{"compound": "YPd3P", "space_group": "I4mm", "method": "GGA-PBEsol", "incompressibility [GPa]": 152}
{"compound": "KRbLaYTe4", "space_group": "P2/m, #10", "system": "(001) biaxial strain, ε = +0.8%", "method": "SOGGA", "mean atomic volume [A^3/atom]": 37.0}
{"compound": "BeCuAuSiSe4", "space_group": "I-4", "method": "GGA-PBEsol", "G_Hill [GPa]": 24.51, "isotropic Young's modulus in the Voigt–Reuss–Hill (VRH) scheme [GPa]": 66.25, "maximum zone-centre vibrational frequency of the computational cell [cm-1]": 493.6, "ν_VRH": 0.352, "longitudinal sound speed in the polycrystalline material [km/s]": 4.157, "shear sound speed (polycrystalline) [km/s]": 1.988}
{"compound": "AlB2N3", "space_group": "Cm", "method": "SCAN+rVV10", "mean atomic volume [A^3/atom]": 8.5}
{"compound": "MgScNO", "space_group": "P4/mmm, #123", "system": "at 12 gigapascals", "method": "r2SCAN meta-GGA", "unit-cell parameter a [Å]": 3.057, "lattice parameter c [Å]": 4.290, "density ρ [g cm⁻³]": 4.112, "mean nearest-neighbor separation [Å]": 2.145, "minimum first-shell distance around Mg [Å]": 2.145, "largest Mg–ligand distance in the first coordination shell [Å]": 2.161}
{"compound": "AgInTe2", "space_group": "I-42d", "system": "at 2 GPa", "method": "PET-MAD-S 1.6 (machine-learned potential)", "mean atomic volume [A^3/atom]": 32.6, "expt.": "AgInTe2 (I-42d) at ambient pressure: volume 33.02 Å³/atom (diffraction)"}
{"compound": "FeAsTe", "space_group": "P2_1/c, #14", "method": "N12", "mean atomic volume [A^3/atom]": 16.8}
{"compound": "MgCdSSe", "space_group": "P3m1, #156", "system": "under biaxial strain of -1.5% in the (0001) plane, other dimensions fixed", "method": "GLLB-SC", "calculated direct gap Eg,dir [eV]": 2.844}
{"compound": "Ti6Cu2RuZn3", "space_group": "Cmmm", "method": "PET-OMat-S (machine-learned potential)", "incompressibility [GPa]": 126}
{"compound": "K2Li2HfSe4", "space_group": "C2/m, #12", "method": "r2SCAN meta-GGA", "mean atomic volume [A^3/atom]": 24.2}
{"compound": "Mg2Cd2ZnTe5", "space_group": "R3m, #160", "system": "[0001], [1-100] shear strain component = +2.25%", "method": "HSE12", "calculated direct gap Eg,dir [eV]": 2.309}
{"compound": "Ba4ZnIn", "space_group": "P4/mmm, #123", "method": "GGA-PBEsol", "remark": "doubtful", "electronic density of states near the Fermi level (within about 0.2 eV) [states/eV per atom]": 0.773}
{"compound": "B2Al4AsSb5", "space_group": "P3m1, #156", "method": "M06-HF", "calculated band-gap energy [eV]": 4.76}
{"compound": "PdAuIn2", "space_group": "P4/mmm, #123", "method": "HISS", "calculated band-gap energy [eV]": 0.00}
{"compound": "AlGe2Sb", "space_group": "I-42d", "system": "+0.8% biaxial strain in the (001) plane", "method": "GGA-PBEsol", "lowest optical-branch frequency at the BZ center (negative for an imaginary mode) [cm-1]": 57.58}
{"compound": "Cs2KMoBrF5", "space_group": "I4mm", "system": "-3% biaxial strain in the (001) plane", "method": "GAM", "mean atomic volume [A^3/atom]": 25.2}
{"compound": "Sr4HfGe3O12", "space_group": "P-1", "method": "r2SCAN meta-GGA", "calculated direct gap Eg,dir [eV]": 2.932}
{"compound": "BeZnS2", "space_group": "P3m1, #156", "system": "-3% axial strain along [1-100] at fixed cross-section", "method": "HSE06 hybrid DFT", "calculated direct gap Eg,dir [eV]": 4.299}
{"compound": "HfNbC2", "space_group": "Pmmn, #59", "method": "GGA-PBEsol", "calculated band-gap energy [eV]": 0.00}
{"compound": "NaCl-type mercuric sulfide", "method": "r2SCAN+rVV10", "density ρ [g cm⁻³]": 9.365, "mean nearest-neighbor separation [Å]": 2.742, "unit-cell parameter a [Å]": 5.485, "mean distance d_avg of the 6 nearest atoms from the Hg site [Å]": 2.742, "expt.": "HgS (red, hexagonal, P3121): density 8.17 g/cm³ (298 K)"}
{"compound": "Bi2OS2", "space_group": "Cmc21", "method": "mBEEF", "calculated band-gap energy [eV]": 1.72, "expt.": "Bi2OS2 (P4/nmm): optical gap 0.99 eV (from a Tauc plot that assumes a direct transition, at an unstated temperature, by diffuse reflectance, on a powder)"}
{"compound": "NbMoCN", "space_group": "R3m, #160", "method": "GGA-PBEsol", "lowest optical-branch frequency at the BZ center (negative for an imaginary mode) [cm-1]": 161.6}
{"compound": "pyrite-type SiN2", "system": "+1.5% axial strain along [110] at fixed cross-section", "method": "r2SCAN meta-GGA", "static k value": 10.9}
{"compound": "fluorite-type PtSn2", "space_group": "Fm-3m, #225", "system": "(110) biaxial strain, ε = +2.4%", "method": "optB88-vdW", "electronic density of states near the Fermi level (within about 0.2 eV) [states/eV per atom]": 0.421, "avg. Fermi velocity vF [10⁵ m/s]": 8.280, "energy relative to the unstrained structure [meV per atom]": 8.402, "⟨σ∥⟩ (tension positive) [GPa]": 2.109}